| compound | symmetry | system | experiment | functional | remark | calculated band gap E_g [eV] |
|---|---|---|---|---|---|---|
| ordered HgTe0.5Se0.5 | #115 | - | - | r2SCAN | - | 0.0 |
| GeAlAsSe (110) | #123 | 16.4 Å film | - | AM05 | - | 0.0 |
| wurtzite cadmium telluride | #186 | - | CdTe (P63mc): band gap = 1.47 eV (film, UV-Vis absorption) | HSE06@PBE | - | 1.3 |
| Y2Sc2AlPN4 (010) | #44 | 9.1 Å film | - | PBE | - | 0.0 |
| BiSbSe2Te | - | freestanding sheet | - | PBE0@PBE | - | 1.9 |
| zinc(II) oxide (ZnO) | - | (10-10) surface plane, 5.6 Å film | bulk ZnO (hexagonal, P63mc): band gap = 3.3 eV | LDA | - | 1.5 |
| Na3Cl2I (11-20) | #164 | 8.5 Å film | - | PBE | - | 3.4 |
| Na2CdSnTe4 (100) | #121 | 4.1 Å film | - | HSE06@PBE | - | 2.1 |
| zinc blende ZnS (110) | #216 | 11.6 Å film | bulk ZnS (sphalerite, F-43m): band gap = 3.6 eV | HSE06@PBE | - | 3.4 |
| ordered Ga0.25Al0.75As (11-20) | #164 | 7.5 Å film | bulk Ga0.25Al0.75As (alloy, F-43m): band gap = 2.0 eV (300 K, indirect, Schottky barrier photoresponse) | PBE | - | 0.0 |
| half-Heusler LuNiSb (110) | - | 8.7 Å film | - | optB88-vdW | - | 0.0 |
| In2AlNAs2 (100) | #44 | 5.8 Å film | - | PBE | doubtful: the gap is so narrow that the bands may be crossed or inverted | 0.1 |